orthorhombic Ge2 Pt1 (Pnnm, #58), (110) surface plane, 8.5-Å-thick slab; r²SCAN; surface energy per unit area: 1.09 J m-2
1T-TaTe$_{2}$ (P-3m1, #164); rVV10; atomic volume: 28.2 Å3/atom; vs experiment: TaTe2 (C2/m): volume = 26.32 Å³/atom (diffraction)
trigonal Cl2 O6 P2 Te1 (P-3, #147); r2SCAN+D3(BJ); atomic volume: 19.3 Å3/atom
hexagonal Ca4 Cl6 O1 (P6$_{3}$mc, #186), fluorine atom occupying an oxygen lattice site, 1/4 substitution; LDA (remark: doubtful: it includes the strain energy of another functional's geometry); substitution energy E$_{sub}$: 2.01 eV
cubic Cu7 O12 Y1 (Im-3, #204); r²SCAN; unit-cell parameter a: 7.223 Å
rhombohedral Ca2 Ga2 La1 Zn2 (R-3m, #166), (11-20) surface plane, 11.1-Å-thick slab; r²SCAN (remark: doubtful: the cells may differ in a second way, such as a distortion that only some of them made, so their differences needn't come from the stated change); workfunction: 3.39 eV
rhombohedral Br1 H1 Hf1 Se1 (R3m, #160), two-dimensional structure, number of layers: 2; rev-vdW-DF2 (remark: doubtful); ionisation energy: 6.35 eV
hexagonal Ge3 Ir2 Ti3 (P-62m, #189), (10-10) surface plane, 12.2-Å-thick slab; r²SCAN; nearest-neighbor distance averaged over all atoms: 2.565 Å; slab thickness between the outermost nuclei: 10.12 Å; shortest interatomic distance d$_{min}$: 2.507 Å